Calculated properties

Formula	Symmetry	System	Method	Remark	Mean atomic volume [Å³ per atom]	experiment
trigonal KAuSeO₆	P312	-	PBE	-	15.4	-
orthorhombic PbHg₂SeTe₂	Imm2	-	PBEsol	-	36.1	-
cubic NaAgO	F-43m	biaxial ε∥ = +2%, (001) plane	PBEsol	-	15.0	unstrained NaAgO (I-4m2): volume 17.37 Å³/atom (diffraction)
hexagonal InMnO₃	P6₃/mmc	-	PBEsol	not the ground state	11.5	-
trigonal ZrSi₃C₂Ge₂	P3m1	under 15 GPa pressure	SevenNet-0 (machine-learned potential)	-	13.7	-
orthorhombic Ge₃SSe₂	Immm	-	PBEsol	-	20.7	-
Mn3Ge	P63/mmc	+3.6% biaxial strain in the (10-10) plane	PBE	-	12.6	-
monoclinic Ge₉Sn₂Si	Cm	uniaxially strained by +1.5% along [001]	SevenNet-l3i5 (machine-learned potential)	-	25.3	-
HgZn4Se4Te	Imm2	-1.2% biaxial strain in the (001) plane	PBEsol+D3	-	24.3	-
trigonal ScCuS₂	P3m1	-	WC	-	17.7	volume 18.40 Å³/atom (diffraction)
tetragonal Fe₂Ni₃Ag₃	P4mm	-	SevenNet-l3i5 (machine-learned potential)	-	13.9	-
calcite-type scandium borate	R-3c	biaxial ε∥ = -2%, (11-20) plane	PBE	-	10.0	unstrained ScBO3 (R-3c): volume 9.93 Å³/atom (diffraction)
CuAu-type InGaAs₂	-	biaxial ε∥ = +0.75%, (001) plane	SevenNet-l3i5 (machine-learned potential)	-	26.9	-
trigonal Ga₂AlP₂N	P3m1	biaxial ε∥ = -1.5%, (11-20) plane	MACE-MPA-0+D3(BJ) (machine-learned potential)	-	16.7	-
monoclinic Co₂AgAl₃	Cm	under 3 GPa pressure	PBE	-	13.3	-
sillimanite (Al₂SiO₅)	Pnma	biaxial ε∥ = -0.8%, (100) plane	rigid-ion Morse (force field)	-	10.0	unstrained Al2SiO5 (Pnma): volume 10.38 Å³/atom (298 K, diffraction)
trigonal AlB₂P₂As	P3m1	-	r2SCAN	-	15.1	-
Nb2WRuO8	Cmm2	+1% biaxial strain in the (001) plane	PBE	-	11.6	-
orthorhombic GeSiO₄	Cmmm	biaxial ε∥ = +1%, (001) plane	rigid-ion Morse (force field)	-	9.0	-
Ruddlesden-Popper Sr2TiO4	I4/mmm	at 2 GPa	r2SCAN	-	13.5	Sr2TiO4 (I4/mmm) at ambient pressure: volume 13.58 Å³/atom (diffraction)
Tl3BiCl6	Fm-3m	-	LDA	-	33.1	-
alpha-gallium nitride	-	biaxial ε∥ = +2%, (0001) plane	Tersoff (force field)	-	11.7	unstrained GaN (P63mc): volume 11.52 Å³/atom (diffraction)
YZn5	P6/mmm	-	MACE-MPA-0 (machine-learned potential)	-	17.0	volume 17.00 Å³/atom (diffraction)
tetragonal Y₃Al₂	P4₂/mnm	uniaxially strained by +1.2% along [001]	PBE	-	26.1	-
trigonal Nb₆CN₂	P-3m1	-	PBEsol	-	13.5	-
trigonal Ga₄SeS₃	P3m1	-	PBE+D3(BJ)	-	22.2	-
B1 strontium selenide	-	-	PBEsol	-	29.7	volume 30.23 Å³/atom (diffraction)
Ba2BiPbO6	C2/m	-	SevenNet-l3i5 (machine-learned potential)	-	16.9	-
hexagonal W₃Ru₃AlSi₂	P-62m	under 4 GPa pressure	PET-OMat-S (machine-learned potential)	-	14.2	-
monoclinic HfMoO₅	C2/m	uniaxially strained by -2.4% along [100]	PBEsol	-	14.2	-
Ti2NbCAs2	P3m1	-	SevenNet-l3i5 (machine-learned potential)	-	15.1	-
WMo6C7	P-6m2	+1.6% biaxial strain in the (11-20) plane	PBEsol	-	10.4	-